Calculated properties

DFT (r2SCAN) predicts that TlKIn2O2 (thallium potassium indium oxide) (space group #8) (P = 4 GPa) has a V/N of 20 A^3/atom.
HISS gives Pd5Ag2Te (space group I4mm) (-2.4% uniaxial strain along [001]) a V/N of 17 A^3/atom.
rVV10 predicts that CH7P7O4 (space group #7) (P = 3 GPa) has a V/N of 13 A^3/atom.
DFT-PBEsol predicts that Y3PbB (yttrium lead boride) (space group #221) has a V/N of 25 A^3/atom.
DFT (r2SCAN) gives CaCoIn (space group Pnma) (at 0.5 GPa) a V/N of 20 A^3/atom.
PET-OMat-S (machine-learned potential) predicts that CeRuFe intermetallic (space group #74) has a V/N of 17 A^3/atom.
Experiment gives C4H4N8O2 (P21/c) at ambient pressure a volume of 10.03 Å³/atom (153 K, diffraction). r²SCAN+D4 predicts that C4H4N8O2 (space group #14) (P = 1.5 GPa) has a V/N of 9 A^3/atom.
hybrid DFT (HSE06) predicts that C2 Ge1 Mn6 Si1 (space group #121) ((001)-plane biaxial strain: +3%) (remark: doubtful: it relaxed to a cell whose proportions differ from the given one's by over 8%) has a V/N of 15 A^3/atom.
DFT (r2SCAN) gives LaMn3O4 (lanthanum manganese oxide) (space group #223) a V/N of 13 A^3/atom.
optPBE-vdW gives GdMn2Si2 (space group I4/mmm) (-0.8% biaxial strain in the (001) plane) a V/N of 16 A^3/atom.
DFT-PBEsol predicts that Ag2 O7 P2 (space group #12) has a V/N of 13 A^3/atom.
DFT-PBEsol predicts that Mg2RuH6 (magnesium ruthenium hydride) (space group #225) (P = 12 GPa) has a V/N of 7 A^3/atom.